DFT results

According to WC, a (10-10)-oriented surface of Pd5Ni (P-3m1) (4.8 Å thick film) (remark: doubtful: it includes the strain energy of another functional's geometry) has a surface energy of 2.0 J/m².
At the MACE-MPA-0 (machine-learned potential) level, a neutral Pb-on-Te antisite in PbCdTe2 (R-3m) (28-atom cell, from the pure elements) shows a formation energy of 1.3 eV.
According to DFT-PBE, a (11-20)-oriented surface of InAuSb2 (P3m1) (8.6 Å thick film) has a calculated band gap of 0.0 eV.
According to GFN1-xTB (tight binding), NbMo3S8 (Pmm2) (remark: doubtful: it relaxed to a cell whose proportions differ from the given one's by over 8%) has a density of states within about 0.4 eV of the Fermi level of 0.307 states/eV per atom.
According to DFT-PBEsol, a (11-20)-oriented surface of Cr2Te3 (R-3) (10.2 Å thick film) has a surface energy of 0.7 J/m².
According to DFT-PBEsol, As at the Ge position (As_{Ge}) in orthorhombic PtGe (site fraction 1/16) has a density of states within about 0.4 eV of the Fermi level of 0.297 states/eV per atom.
According to SevenNet-0 (machine-learned potential), a (110)-oriented surface of NbO (Pm-3m) (16.8 Å thick film) has a surface energy of 1.6 J/m².
According to DFT-r2SCAN, neutral antisite Ga on the Cu sublattice (Ga_{Cu}) (site 1 of 2) in Cu6GaSn (P-6m2) (relative to the pure elements, supercell of 24 atoms) (remark: doubtful) has a formation energy of 0.2 eV.
According to DFT-PBE, SnGeSi2O8 (C2) has a bulk modulus of 16 GPa.
According to DFT-PBE, MgCdHgTe3 (Imm2) has a mean electron effective mass of 0.07 electron masses.
In the lab, FeSe (P4/nmm) shows a work function of 5.05 eV (on the (001) face, by laser photoemission, on a cleaved crystal). At the DFT-PBE level, a two-dimensional crystal of FeSe (P4/nmm) (3L) (remark: doubtful) shows a work function of 4.3 eV.
At the MS2 level, a neutral Na interstitial in CsNaH2O2 (Pm) (48-atom cell) (remark: doubtful: the moment doesn't fit the electron count, so bands are partly filled on this k-mesh) shows a net spin moment of the cell of 0.515 μB and a largest spin moment on one atom of 0.018 μB.
According to DFT-PBEsol, a (11-20)-oriented surface of Ce2NiSi3 (P-6m2) (6.0 Å thick film) has a density of states within about 0.2 eV of the Fermi level of 1.653 states/eV per atom.
When RbCl (Fm-3m) is measured, the electron affinity is 0.5 eV (film, photoelectric yield with synchrotron radiation). According to PBE+D3, a (001)-oriented surface of rock-salt RbCl (16.3 Å thick film) has an electron affinity of 1.2 eV.
At the DFT-PBEsol level, RhCo (P-6m2) shows an elastic constant C33 of 441.1 GPa, an elastic constant C44 of 104.4 GPa, a largest spin moment on one atom of 1.829 μB, a Poisson's ratio (Hill average) of 0.279, a longitudinal speed of sound in a polycrystal of 6.135 km/s and a transverse speed of sound in a polycrystal of 3.399 km/s.
At the DFT-PBE level, a neutral Rb vacancy (V_{Rb}) (4-fold site) in Rb2SnO2 (P212121) (supercell of 40 atoms) shows a mean outward shift of the defect site's first shell of neighbours of 0.140 Å and a largest shift of a host atom of 0.531 Å.
At the DFT-r2SCAN level, a neutral O interstitial in Fe2Se3O9 (P63/m) (28-atom cell) (remark: not the ground state) shows a net spin moment of the cell of 20 μB and a largest spin moment on one atom of 4.113 μB.
According to DFT-r2SCAN, a two-dimensional crystal of ZrTaSnS6 has a calculated band gap of 0.0 eV.
According to DFT-PBE, Nb at the vanadium position (Nb_{V}) in V2CoNiSi2 (P-4m2) (site fraction 1/8) has a substitution energy of -0.1 eV.
At the PET-MAD-S 1.6+D3(BJ) (machine-learned potential) level, Sn4S7Se (Pm) shows a bulk modulus of 39 GPa.
In the lab, LiTaO3 (R3c) shows a volume of 10.56 Å³/atom (diffraction). According to PET-OMat-S+D3(BJ) (machine-learned potential), LiNbO3-type LiTaO3 has a volume of 11 Å³ per atom.
According to HSE06+D3(BJ), GaAl2BAs4 (Pm) has a calculated widest gap near the Fermi level of 1.097 eV and a calculated gap between filled and empty levels of 1.097 eV.
According to DFT-PBEsol, the (010) surface of Nb4As3P (Cm) (6.8 Å film) has a density of states within about 0.2 eV of the Fermi level of 0.529 states/eV per atom.
Experimentally, MgGeN2 (Pna21) has a band gap of 4.28 eV (film, optical transmittance). According to r2SCAN+D3(BJ), a (11-20)-oriented surface of MgGeN2 (R3m) (6.4 Å thick film) has a calculated band gap of 1.3 eV.
According to DFT-PBEsol, a (10-10) surface slab of Sc2Al (roughly 13 Å in thickness, outermost Sc sites occupied by Li) has a work function of 3.8 eV.
According to DFT-PBE, TaIrCo2 (P4/mmm) has a density of states within about 0.4 eV of the Fermi level of 0.834 states/eV per atom.
At the DFT-PBEsol level, neutral interstitial O (O_{i}) in InGaAl2O6 (R3) (supercell of 40 atoms) shows a calculated widest gap near the Fermi level of 2.856 eV and a calculated gap between filled and empty levels of 2.856 eV.
According to DFT (LDA), NbZrO4 (P-4m2) (biaxially strained by -2.4% in the (001) plane) (remark: doubtful) has a density of states within about 0.4 eV of the Fermi level of 0.525 states/eV per atom.
According to r2SCAN+D3(BJ), ZrSnS4 (P2/m) has a volume of 23 Å³ per atom.
At the DFT-PBEsol level, neutral antisite As on the P sublattice (As_{P}) (site 1 of 2) in In3NPAs (P3m1) (relative to the pure elements, supercell of 36 atoms) (remark: doubtful: it includes the strain energy of another functional's geometry) shows a formation energy of 0.2 eV.
At the DFT-PBE level, a (001)-oriented surface of AgReO4 (I41/a) (14.5 Å thick film) shows an ionization potential of 7.4 eV.
According to DFT-PBEsol, a (110)-oriented surface of TiTaNbC3 (I4mm) (8.9 Å thick film) has a calculated band gap of 0.0 eV.